First-principles data

Task: estimate the r2SCAN+rVV10 result for Al₂SrTe₄ (P4/nbm).
Answer: crystal density 4.69 g cm⁻³, energy relative to the most stable decomposition products -41 meV per atom and cohesion energy 3.78 eV/atom

Q: What does DFT-r2SCAN give for Zr3WN6 (Ibca)?
A: The modulus of elasticity in shear is 107 GPa and the E-modulus is 278 GPa.

Task: estimate the DFT-r2SCAN result for the (110) Heusler Ni₂LiGe surface (spin polarization neglected).
Answer: E_surf 1.2 J/m2

Q: What does the study of a defect in HSE06 (with r2SCAN's lattice and size correction) give for F substituting for O (F_O) in α-Y₂Si₂O₇?
A: The HSE06 donor ionization energy is 2.03 eV, the EA − E_VBM of the defect (HSE06) is 4.52 eV and the distance of the deepest charge transition level from the closer band edge, calculated with HSE06 is 2.03 eV.

Task: estimate the DFT-r2SCAN result for ZrSc₃N₄ (Cmmm).
Answer: average volume per atom 12 A^3/atom

Q: What does DFT-r2SCAN give for the (100) PtCaSi₃ surface (I4mm)?
A: The WF is 4.1 eV.

Q: What does r2SCAN+rVV10 give for SnAl₂Y₅ (I4/mcm)?
A: The crystal density is 4.71 g cm⁻³, the energy relative to the most stable decomposition products is -1 meV per atom, the cohesion energy is 4.63 eV/atom and the total DOS at the Fermi energy is 0.62 per eV per atom.

Q: What does DFT-r2SCAN give for Zn₃Ni₂La (P6/mmm)?
A: The formation energy from the elements is -0.4 eV/atom.

Task: estimate the r2SCAN+rVV10 result for Rh₂PdSe₄ (C2/m).
Answer: magnetization M 0.0 μ_B/atom

Q: What does r2SCAN+rVV10 give for AuSb₇Te₁₆F₄₈ (P1)?
A: The average volume per atom is 18 A^3/atom.

Task: estimate the DFT-r2SCAN result for TaSn₁₁Sr₄O₁₆ (P1).
Answer: formation energy from the elements -1.8 eV/atom

Q: What does r2SCAN+rVV10 give for K2NiF4-type MgRb₂F₄ (I4/mmm)?
A: The crystal density is 4.06 g cm⁻³, the energy relative to the most stable decomposition products is -8 meV per atom and the cohesion energy is 4.42 eV/atom.

Q: What does r2SCANh give for La4Ti5Si4O22 (C2/m)?
A: The calculated band gap is 0.6 eV.

Task: estimate the DFT-HSE06 result for rutile HfO2 (P42/mnm).
Answer: calculated minimum direct band gap 5.63 eV and calculated E_gap with SO coupling 5.63 eV
As measured, HfO2 (amorphous) has a band gap of 5.7 eV (electron energy loss spectroscopy). As measured, HfO2 (monoclinic, P21/c) has a smallest direct gap of 5.61 eV (powder, 300 K, diffuse reflectance).

Task: estimate the DFT-r2SCAN result for KMg₄P₃O₁₂ (Pnnm).
Answer: crystal density 2.90 g cm⁻³, energy relative to the most stable decomposition products -9 meV per atom and cohesion energy 5.41 eV/atom
In the lab, it shows a density of 2.898 g/cm³ (orthorhombic, X-ray density).

Q: What does DFT-r2SCAN give for NiCaGe₃ (I4mm)?
A: The bulk modulus B is 88 GPa.

Q: What does r2SCAN+rVV10 give for Ga₂BaSiSe₆ (P1)?
A: The crystal density is 4.94 g cm⁻³, the energy relative to the most stable decomposition products is -11 meV per atom and the cohesion energy is 3.99 eV/atom.
As measured, Ga2BaSiSe6 (trigonal, R3) has a density of 4.984 g/cm³ (calculated from X-ray cell).

Q: What does DFT-r2SCAN give for Fe₁₇Y₂C₂ (C2/m)?
A: The crystal density is 7.08 g cm⁻³, the energy relative to the most stable decomposition products is 50 meV per atom, the cohesion energy is 4.93 eV/atom and the total DOS at the Fermi energy is 0.47 per eV per atom.

Task: estimate the DFT-r2SCAN result for the (100) CaAs₂P surface (P1̄).
Answer: E_surf 0.4 J/m2

Q: What does r2SCAN with the RPA's correction give for a neutral O monovacancy (V_O) in K2NiF4-type TiSr₂O₄?
A: The O vacancy formation energy with RPA correction is 5.58 eV.

Task: estimate the DFT-HSE06 result for CrIn₃₁O₃₂ (I4mm).
Answer: calculated band gap 1.7 eV

Task: estimate the DFT-r2SCAN result for Tl₂Pd₃SeS (R3m).
Answer: formation energy from the elements -0.4 eV/atom

Q: What does r2SCAN+rVV10 give for the (111) Ga₁₆Ru₇Sc₆ surface (Fm3̄m)?
A: The E_surf is 1.7 J/m2.

Q: What does DFT-r2SCAN give for WV₄Ti (F4̄3m)?
A: The average volume per atom is 14 A^3/atom.